DFT results

Calculations on Fe2BP3O12 in P63/m, #176 (on the r2SCAN+U structure) with HSE06 yield a calculated electronic band gap of 4.11 eV. Calculations on cubic yttrium sesquioxide in Ia-3, #206 (on the r2SCAN structure) with PBEsol-1/2 yield a calculated electronic band gap of 6.85 eV. In experiments on Y2O3 (Ia-3), the band gap is 5.6 eV (approximate value). Calculations on chalcopyrite AgAlS2 in I-42d (on the r2SCAN structure) with G0W0@r2SCAN yield a calculated electronic band gap of 3.50 eV. In experiments on AgAlS2 (I-42d), the band gap is 3.13 eV (single crystal, room-temperature gap). Calculations on rock-salt strontium monoselenide in Fm-3m, #225 (on the r2SCAN+rVV10 structure) with HISS yield a calculated electronic band gap of 3.44 eV. As measured, it has a band gap of 3.81 eV (NaCl structure, 2 K, indirect, X-Gamma).